formula  symmetry  system  experimental value  method  result
BaPd  Cmcm  -  -  r2SCAN+rVV10  magnetization M 0.0 Bohr magnetons per atom
EuTaO2N  #123  -  -  r²SCAN  shear modulus 125 GPa; Young's modulus E 315 GPa
Bi2Hf2S7  #164  start: r²SCAN  -  G0W0@r2SCAN  minimum direct band gap E_g (G0W0 on r2SCAN) 2.08 eV; E_g,dir − E_g (G0W0 on r2SCAN) 0.47 eV
NiTeO3·H2O  #36  -  -  r2SCAN+U  V/N 13 Å^3/atom
Ag2HgF12  R-3  -  -  PBE  calculated minimum direct energy gap 1.14 eV
spinel HgCr2Se4  -  -  band gap 0.3 eV (20 K, ARPES)  r²SCAN  calculated energy gap 0.0 eV
ZrTi2Sn  #131  ISPIN = 1  -  r²SCAN  formation energy per atom -0.3 eV per atom
Be3Mn3S2O12  Ia-3d  -  -  r2SCAN+U  bulk elastic modulus 189 GPa